Formula & Space group & System & Method & Calculated VBM–CBM gap [eV] & experimental value \\
\hline
Al1 Au1 Se4 Ti1 & I$\bar{4}$ & - & HSE & 1.70 & - \\
Fe1 Ge2 Lu1 & Cmcm & in the unit cell of YFeGe$_{2}$ & HSE & 0.00 & - \\
Pb3Mg3SSe5 & P3m1 & +1.5% shear strain between [0001] and [1-100] & revPBE0 & 1.58 & - \\
LiLa2NbO6 & P21/c & +1% uniaxial strain along [001] & B1WC & 4.99 & - \\
monoclinic C12H8AgN5O3 & C2 & at 3 GPa & HSE06+D3 & 3.05 & - \\
Cd1 Cl6 In2 Sr1 & R3 & in the unit cell of CaIn$_{2}$CdCl$_{6}$ & HSE12 & 4.54 & - \\
C$_{10}$H$_{18}$Br$_{2}$N$_{4}$S$_{2}$Sn & P$\bar{1}$ & pressurized to 1 GPa & TASK & 4.26 & - \\
α-BaCu$_{2}$Se$_{2}$ & - & biaxial ε$_{∥}$ = -1.5%, (001) plane & evGW@r2SCAN & 1.30 & unstrained BaCu2Se2 (Pnma): band gap = 1.63 eV (diffuse reflectance) \\